[DFT-r2SCAN] ε-ZrH2 (space group I4/mmm): average DOS within approximately ±0.2 eV of the Fermi level = 0.201 states/eV per atom, average vF = 4.393 10⁵ m/s
[PET-OMat-S (machine-learned potential)] HgNi2Si (space group No. 123): bulk modulus B0 = 132 GPa
[DFT (LDA)] HfSc2BaO6 (space group No. 123) (remark: doubtful): harmonic mean of the directional hole effective masses = 0.975 m_0
[WC] purple plague (AuAl2) (space group No. 225): atomic volume = 18.1 Å³ per atom; vs experiment: volume = 18.00 Å³/atom (diffraction)
[DFT-PBEsol] Mo3S5Se, atomically thin sheet (remark: doubtful): EA = 3.95 eV
[MACE-MPA-0 (machine-learned potential)] TlGaSeTe (space group C2), +3.38% shear strain between [100] and [010]: energy relative to the unstrained structure = 0.873 meV atom⁻¹, shear stress σs = 0.260 GPa
[DFT-PBE] CdMgTe2 (space group No. 8) (remark: without LO-TO splitting): maximum zone-center phonon frequency (no LO-TO splitting) = 251 cm-1
[DFT-r2SCAN] Al5CuCo (space group No. 8), +2.4% uniaxial strain along [010], other dimensions held: calculated band gap Eg = 0.00 eV
[rev-vdW-DF2] lead(II) oxide (PbO), atomically thin sheet, +0.5% uniaxial strain along a shortest lattice vector: lowest zone-centre optic mode frequency (negative when imaginary) = 48.09 cm-1
[MACE-MPA-0 (machine-learned potential)] MoNb2V2C5 (space group No. 166): lowest zone-centre optic mode frequency (negative when imaginary) = -53.65 cm-1
[DFT-PBEsol] Cu2NiCo (space group No. 99): directionally averaged resistivity–mean free path product = 8.347 10⁻¹⁶ Ω m², ab-plane ρ × λ = 7.463 10⁻¹⁶ Ω m², ρ0λ along c = 10.94 10⁻¹⁶ Ω m²
[DFT-PBE] pyrite-type SnO2 (space group Pa-3), +1% biaxial strain in the (111) plane: atomic volume = 11.7 Å³ per atom; vs experiment: unstrained SnO2 (P42/mnm): volume = 11.92 Å³/atom (diffraction)
[rigid-ion Morse (force field)] Ti3CaBa2O9 (space group No. 38) (remark: doubtful): lowest zone-centre optic mode frequency (negative when imaginary) = 82.23 cm-1
[WC] Fe3PtNi4 (space group P4/mmm): net spin moment = 1.41 μ_B/atom
[SevenNet-l3i5 (machine-learned potential)] TaNb2CN2 (space group No. 107): lowest zone-centre optic mode frequency (negative when imaginary) = 82.18 cm-1
[GFN1-xTB (tight binding)] MoW3S8 (space group No. 44), +0.75% shear strain between [100] and [010] (remark: doubtful): electron effective mass = 0.88 m_0